Calculated properties

GW (G0W0@r²SCAN) run on ordered Cd0.5Zn0.5S0.5Se0.5 (Pmm2, orthorhombic) finished: calculated minimum direct band gap = 2.142 eV [experiment: Cd0.5Zn0.5S0.5Se0.5 (wurtzite, P63mc): band gap 2.45 eV (film, 300 K, optical transmission)]
r2SCAN run on ordered Ge0.25Si0.75C (P-4m2, tetragonal) finished: calculated minimum direct band gap = 1.827 eV
B3LYP run on TlTeH (P-1), +0.8% biaxial strain in the (100) plane (remark: doubtful: the step to a band edge, which was taken from another method's bands, may not hold here) finished: calculated minimum direct band gap = 1.056 eV
r2SCAN run on ZrGeO4 (I41/a) finished: calculated minimum direct band gap = 4.725 eV
B3LYP run on ordered Mg0.5Cd0.5S (P-4m2, tetragonal), (001) biaxial strain, ε = -1.2% finished: calculated minimum direct band gap = 3.439 eV
DD-RSH-CAM run on ordered In2STe1.5Se0.5 (P1, triclinic), (010) biaxial strain, ε = +2% finished: calculated minimum direct band gap = 2.186 eV
r²SCAN+rVV10 run on InGaS3 (Cmc21), +1.5% biaxial strain in the (010) plane, other dimensions held finished: calculated minimum direct band gap = 2.165 eV [experiment: unstrained InGaS3 (P61): band gap 2.73 eV (imaging spectroscopic ellipsometry)]
PBEsol run on Be4CdTe5 (I-4m2, tetragonal), +0.8% [001] uniaxial strain finished: calculated minimum direct band gap = 1.672 eV
r2SCAN run on ordered ScSi0.5Ge0.5Se3 (R3, rhombohedral), ε_biax = -4.5% in the (0001) plane, all other strains zero finished: calculated minimum direct band gap = 1.412 eV
PBE0 run on Cu2CdGeTe4 (I-42m) finished: calculated minimum direct band gap = 1.273 eV
HSE06 run on ordered Bi2Te2Se0.5S0.5 (P2/m, monoclinic) finished: calculated minimum direct band gap = 0.735 eV
HSE06 run on CdSnP2 chalcopyrite, under +2.25% shear between [001] and [100] finished: calculated minimum direct band gap = 1.119 eV, E_strained − E_unstrained = 1.783 meV per atom, tangential stress = 0.996 GPa [experiment: unstrained CdSnP2 (chalcopyrite, I-42d): band gap 1.17 eV (direct, lowest interband transition A)]